DFT results

DFT-r2SCAN gives AgBaPO$_{4}$ (P-42c) a cell volume per atom of 19.6 Å³ per atom.
DFT-r2SCAN gives Sn$_{3}$ZnO$_{4}$ (I4mm) an electron effective mass m* of 0.33 m0.
r2SCANh gives Cd8SeS3Te4 (C2) (on the lattice of Hg8SeS3Te4) a computed minimum direct band gap of 1.587 eV.
PET-OMat-S (machine-learned potential) gives AgKCl$_{3}$ (R-3c) (under biaxial strain of +0.8% in the (0001) plane) a cell volume per atom of 26.7 Å³ per atom.
optB88-vdW gives CsCl-type InLa (Pm-3m) (on the lattice of MgLa) a DOS within ~0.2 eV of E$_{F}$ of 0.618 states/eV per atom, an average v$_{F}$ of 3.332 10⁵ m/s, a G$_{H}$ of 18.56 GPa, a transverse wave speed c$_{T}$ in a polycrystalline solid of 1.645 km/s and an elastic-constant Debye temperature T$_{D}$ of 175.6 K.
optB88-vdW gives ZnCu$_{2}$Pt$_{6}$ (Fmmm) a DOS within ~0.2 eV of E$_{F}$ of 0.932 states/eV per atom.
DFT-PBEsol gives InAl5As3Bi3 (P3m1) an E$_{form}$ of -0.07 eV per atom.
r2SCAN+rVV10 gives MoTiSe$_{2}$Te$_{2}$ (P3m1) a cell volume per atom of 24.1 Å³ per atom.
MS-B86bl predicts that Ta$_{2}$Li$_{2}$Se$_{3}$S (P3m1) has a cell volume per atom of 17.5 Å³ per atom.
DFT-PBEsol predicts that UAsTe (I4/mmm) has a cell volume per atom of 23.6 Å³ per atom. In experiments on it, the volume is 24.79 Å³/atom (diffraction).
DFT-HSE06 gives SrTeF$_{6}$ (C2/m) a computed minimum direct band gap of 5.671 eV.
DFT-PBEsol predicts that V$_{2}$HfC$_{2}$ (C2/m) (C2/m ordered phase) has a cell volume per atom of 11.7 Å³ per atom.